Computed values

In experiments on Gd2Te3 (Pnma), the density is 7.7 g/cm³ (orthorhombic, 298 K). r2SCAN meta-GGA predicts that gadolinium(III) telluride (Pnma) has a density of 7.39 g/cc, an E_compound − E_competing phases of 24 meV/atom and a cohesion energy of 4.61 eV atom⁻¹.
When MnCaGe2O6 (C2/c) is measured, the ordered moment is 4.17 μB (for Mn, 2 K, neutron powder diffraction). r2SCAN+U predicts that pyroxene MnCaGe2O6 has a maximum local magnetic moment of 4.21 μB, a magnetic polarization J of 0.00 T and an energy of the lowest non-ferromagnetic order relative to the ferromagnetic state of -8 meV per magnetic atom.
the Boltzmann equation for a metal (r2SCAN, scaled by Ziman's formula, with PBEsol's spin-orbit correction) gives Pt7ZrSr2Ge3 (I-4m2) a Ziman resistivity ρe-ph at T = 77 K (r²SCAN plus SOC correction, if any) of 10.58 μΩ-cm.
r2SCAN meta-GGA predicts that the (11-20) surface of Fe2Co2Ge (R-3m) has a workfunction of 4.8 eV.
r2SCAN+rVV10 predicts that Mg3Se2S (Cc) has a maximum directional lattice thermal conductivity at room temperature from the Boltzmann transport equation with r2SCAN of 13.39 W/mK and a gain in phonon thermal conductivity at room temperature on removing isotope scattering (r2SCAN with a dispersion correction) of 4.7 %.
HSE06 hybrid DFT predicts that Ga2Si2O7 (P21/c) has a theoretical band gap Eg of 5.8 eV.
Boltzmann equation in r2SCAN gives Sn2TiO6 (P42/mnm) an off-diagonal share of the lattice thermal conductivity at room temperature from r2SCAN Boltzmann transport of 2.85 %, a max-to-min anisotropy ratio of the phonon thermal conductivity at room temperature from r²SCAN BTE calculations of 1.20, a κ_lat along the lowest-conductivity axis (T = 300 K, r²SCAN) of 17.6 W/mK, an average phonon linewidth-to-frequency ratio at room temperature from the Boltzmann transport equation with r2SCAN of 1.43 % and an orientation-averaged phonon thermal conductivity at room temperature from r²SCAN Boltzmann transport calculations of 18.81 W/mK.
r2SCAN+rVV10 predicts that the (121) surface of MgCdSn2As4 (I-4) has an E_surf of 0.8 J m-2.
r2SCAN+rVV10 gives Ge5SbTe7 (Cm) a ΔEf of 0.0 eV atom⁻¹.
r2SCAN meta-GGA predicts that Zn3Sr4Si5(11-22) surface (P63/mmc) has an E_surf of 0.9 J m-2.
r2SCAN meta-GGA predicts that SnNi2Tm6 (Immm) has a plasma frequency anisotropy ωp,mid/ωp,max along the principal axes of 0.97, a solar-weighted absorptance of a planar surface of 44 %, a visible light transmission (VLT) at 10 nm film thickness of 27 %, a plasmonic quality factor −ε1/ε2 at 633 nm of 0.11, a reflectance R at λ = 633 nm of 55 % and a ΔR between polarizations at 633 nm of 14 points.
derived from AMSET without the carriers' screening of phonons (r2SCAN's bands fitted to HSE06's, with spin-orbit coupling), and from the phonons' Boltzmann equation (r2SCAN) gives ULu2O6 (Immm) a peak n-type ZT at 900 K with the lattice thermal conductivity scaled from 300 K of 0.0761.
r2SCAN+rVV10 predicts that SnAg3Te3(0001) surface (R-3) has a workfunction of 4.7 eV.
r2SCAN meta-GGA gives W4Mo (I4/m) a net spin moment of 0.0 μB/atom.
perturbation theory (r2SCAN) predicts that BiGaSe3 (P21/m) has an electronic contribution to the dielectric constant as entered in AMSET of 8.5.
r2SCAN meta-GGA gives LiRa3Ti5Ta3O21 (Cmc21) a density of 7.06 g/cc, an E_compound − E_competing phases of -3 meV/atom and a cohesion energy of 6.70 eV atom⁻¹.
r2SCAN meta-GGA predicts that Al4GdCa (F-43m) has a net spin moment of 0.0 μB/atom.
a photodiode's simulation (drift-diffusion, with HSE06's gap and AMSET on r2SCAN's bands) predicts that gurimite (barium orthovanadate) (remark: for evenly absorbed light, since the calculation absorbs none) has a bandwidth (BW) as a photodiode of 0.08 GHz and a saturation current density J_sat of 46.4 A/cm².
r2SCAN meta-GGA gives Ru4Mg4Y5 (I4/m) a bulk modulus B0 of 80 GPa.
Experimentally, B6As (R-3m) has a thermal conductivity of 1.2 W/(cm K) (single crystal, 298 K) and a thermal conductivity of 1.2 W/(cm K), or 120 W/(m K) (boron carbide type, rhombohedral, 300 K, crystal orientation not reported). r2SCAN meta-GGA predicts that boron subarsenide (B6As) has a phononic thermal conductivity κph parallel to the crystallographic a axis at room temperature from the BTE at the r2SCAN level of 147.90 W/mK, a κph(300 K) parallel to b from the Peierls–Boltzmann equation at the r²SCAN level of 147.90 W/mK, a lattice thermal conductivity along [001] at room temperature obtained by solving the BTE with r2SCAN force constants of 121.77 W/mK, a phonon mean free path at 50% cumulative lattice thermal conductivity at room temperature (BTE, r2SCAN) of 546.3 nm, an isotope-pure κph at room temperature, averaged over directions (BTE, r2SCAN) of 150.35 W/mK and a 4ph scattering rate Γ_4ph normalised by the total rate for heat-carrying modes at room temperature (BTE with r2SCAN force constants) of 1.0 %.
PBE0 predicts that Hf15BaO31 (P1) has an atomic volume of 12 Å3/atom.
HSE06 hybrid DFT gives Al2Sr2O5 (Ima2) a net spin moment of 0.0 μB/atom.
r2SCAN+U gives NiMnTiO4 (P4322) a G of 55 GPa and a modulus of elasticity in tension of 150 GPa.
r2SCAN meta-GGA gives Co3N (P6322) a net spin moment of 0.0 μB/atom.